Calculated properties

ScAg2Sb (#123), neutral missing Sb atom (V_{Sb}), 32 atoms/cell by hybrid DFT (HSE06) -> density of states within about 0.4 eV of the Fermi level 0.313 states/eV per atom
La2PbO5 (#55) by DFT (r2SCAN) -> shear modulus (Hill average) 61.79 GPa, Young's modulus (Hill average) 162.3 GPa, Poisson's ratio (Hill average) 0.314, longitudinal speed of sound in a polycrystal 5.246 km/s, transverse speed of sound in a polycrystal 2.734 km/s, elastic Debye temperature 376.2 K
K2TiBr4I2 (001) (#12), thickness t = 12.5 Å by HSE12 -> ionization energy 6.9 eV
LaNi2SnP (100) (#129), thickness t = 8.5 Å by DFT-LDA (remark: doubtful: it includes the strain energy of another functional's geometry) -> surface energy 1.3 J/m2
tungstenite (WS2) (#194) by PET-OMat-S+D3(BJ) (machine-learned potential) -> volume 18 Å³/atom; vs measured: volume = 17.68 Å³/atom (diffraction)
SrBeSbH (11-20) (#156), thickness t = 8.4 Å by hybrid DFT (HSE06) -> theoretical band gap 1.8 eV
MnIr3 (11-20) (#187), thickness t = 6.7 Å by DFT-LDA (remark: doubtful) -> net moment 0.4 μB/atom
Hf3Zr2S4Se6 (#8), nanosheet, 2-layer by r2SCAN+D3(BJ)+SOC -> electron affinity 5.2 eV
Zr2GaN (#194), neutral missing Ga atom (V_{Ga}), 32 atoms/cell by DFT (r2SCAN) -> mean outward shift of the defect site's first shell of neighbours -0.024 Å, largest shift of a host atom 0.087 Å
UHg2 (P6/mmm), (11-20) surface, 5.1 Å film by optB86b-vdW+SOC (remark: doubtful: it includes the strain energy of another functional's geometry) -> surface energy 1.1 J/m2
BaAg3In4 (#123), neutral missing In atom (V_{In}), 32 atoms/cell by hybrid DFT (HSE06) -> density of states within about 0.4 eV of the Fermi level 0.393 states/eV per atom
AgCu2Sn4, (10-11)-oriented film, slab thickness of about 7 Å, indexed in the ordered cell, Sn atoms nearest the surface replaced with Bi by DFT (PBEsol) -> density of states within about 0.2 eV of the Fermi level 0.357 states/eV per atom